Calculated properties

When CHfSiSn in P3m1 is calculated with PET-OMat-S (machine-learned potential), the formation energy per atom is 0.5 eV/atom.
When MnSe in P63/mmc is calculated with GGA-PBEsol (remark: doubtful), the formation energy per atom is -0.3 eV/atom. Measurements on MnSe (Fm-3m) find a formation enthalpy of -178 kJ/mol.
We ran r2SCAN+rVV10 on HfNb2Si4Ti in Pmmm (remark: doubtful: it includes the strain energy of another functional's geometry) and found that its formation energy per atom is -0.4 eV/atom.
We ran LDA on Al5As2P2Sb in I-4m2 and found that its formation energy per atom is -0.4 eV/atom.
When TiWO5 in I4mm is calculated with GGA-PBEsol (remark: doubtful: it includes the strain energy of another functional's geometry), the formation energy per atom is -2.4 eV/atom.
When Ca2Se3Sn2Te3 in Cm is calculated with GGA-PBE (remark: doubtful: it includes the strain energy of another functional's geometry), the formation energy per atom is -0.8 eV/atom.
We ran GGA-PBEsol on lithium manganese(III,IV) oxide in Imma (remark: not the ground state) and found that its formation energy per atom is -1.7 eV/atom. In experiments on LiMn2O4 (Fd-3m), the formation enthalpy is -1381 kJ/mol (298 K).
We ran MACE-MPA-0 (machine-learned potential) on HfPtSi in Pnma and found that its formation energy per atom is -1.1 eV/atom.
When LiS3Ta in R3c is calculated with vdW-DF-cx (remark: doubtful: it includes the strain energy of another functional's geometry), the formation energy per atom is -1.1 eV/atom.
We ran LAK on AlIn4Sb5 in Cm (remark: doubtful: it includes the strain energy of another functional's geometry) and found that its formation energy per atom is -0.3 eV/atom.
When Ga2InP3 in Imm2 is calculated with LAK (remark: doubtful: it includes the strain energy of another functional's geometry), the formation energy per atom is -0.5 eV/atom.
We ran GGA-PBE on CeZr3 in Pm-3m and found that its formation energy per atom is 0.1 eV/atom.
When N6Nb2WZr3 in Cmmm is calculated with GGA-PBEsol, the formation energy per atom is -1.4 eV/atom.
We ran GGA-PBEsol on InN3ScY in Imm2 and found that its formation energy per atom is -1.2 eV/atom.
When HfZr3N4 in C2/m is calculated with r²SCAN, the formation energy per atom is -2.0 eV/atom.
We ran r2SCAN+D3(BJ) on cinnabar-type CdTe in P3121 and found that its formation energy per atom is -0.4 eV/atom. In experiments on CdTe (F-43m), the formation enthalpy is -24 kcal/mol (300 K).